Computed values

At the HSE12s+SOC level, NiAgIn4 (P4/mmm) shows a theoretical band gap of 0.00 eV.
According to PBEsol, Co2CuAl2 (Cm) has a theoretical band gap of 0.00 eV.
According to DD-r2SCANH, AlNbO4 (aluminum orthoniobate) (Cmmm) has a theoretical band gap of 3.65 eV.
At the r2SCAN+D4 level, CdBeSSe (Pmn21) (+0.8% biaxial strain in the (001) plane) shows a theoretical band gap of 2.46 eV.
According to MS0, KNa5H4F2 (Cmmm) has a theoretical band gap of 4.72 eV.
According to PBEsol+DMFT, Ag2CrInO4 (C2/m) (remark: not the ground state) has a theoretical band gap of 1.44 eV.
According to r2SCANh, In4Al2PSb5 (P3m1) (+1.5% biaxial strain in the (0001) plane) has a theoretical band gap of 0.15 eV.
At the HSE06 level, Sr2AuBiO6 (C2/m) shows a theoretical band gap of 2.96 eV.
At the rev-vdW-DF2 level, CdI2-type hafnium(IV) selenide (-1.5% uniaxial strain along [11-20]) (remark: doubtful: two programs disagree under rev-vdW-DF2) shows a theoretical band gap of 0.16 eV. Measurements on unstrained HfSe2 (CdI2-type layered hexagonal, P-3m1) find a band gap of 1.22 eV (single crystal, 300 K, optical absorption).
At the r2SCAN+SOC level, Pd3AgCu2 (P-3m1) (+2.4% shear strain between [11-20] and [0001]) shows a theoretical band gap of 0.00 eV.
According to HSE06, Ge2SeTe (R3m) has a theoretical band gap of 0.53 eV.
At the MS0 level, Ti2CN (Pmmn) shows a theoretical band gap of 0.00 eV.